DFT results

[r²SCAN] monoclinic Zr6C5 (#12): bulk modulus B = 192 GPa
[r²SCAN] orthorhombic V2Cu2O7 (#43): bulk modulus B = 81 GPa; vs measured: V2Cu2O7 (C2/c): bulk modulus = 53.9 GPa (single crystal, single-crystal X-ray diffraction in helium)
[r2SCAN+U] trigonal Mo2FeRbO8 (#147): bulk modulus B = 15 GPa
[r²SCAN] tetragonal Ti5Si4 (#92): bulk modulus B = 151 GPa